DFT results

Experiment gives CuGaS2 (I-42d) a volume of 18.75 Å³/atom (diffraction). We ran PET-OMat-S (machine-learned potential) on chalcopyrite CuGaS2 and found that its volume is 19.1 Å³/atom.